DFT results

[DFT-PBE] ordered TiGa0.5Al0.5 in P4/mmm: lattice constant a = 2.822 Å, lattice constant c = 8.024 Å, density = 5.000 g/cm³, mean distance to the nearest neighbour = 2.810 Å, shortest distance between two atoms = 2.806 Å
[DFT-PBE] YSc3AlN5 in R3m, neutral N vacancy (V_{N}) (site 5 of 5), pure-element reservoirs, 30-atom supercell (remark: doubtful): formation energy = 3.22 eV
[DFT-PBEsol] scandium orthoaluminate (ScAlO3) in C2/m, (001)-oriented surface, film 11.5 angstroms in thickness (remark: doubtful: it includes the strain energy of another functional's geometry): surface energy = 1.68 J/m²
[DFT (r2SCAN)] zinc germanium dinitride (ZnGeN2) in R-3m: volume = 9.5 Å³ per atom [experiment: ZnGeN2 (Pna21): volume = 11.40 Å³/atom (diffraction)]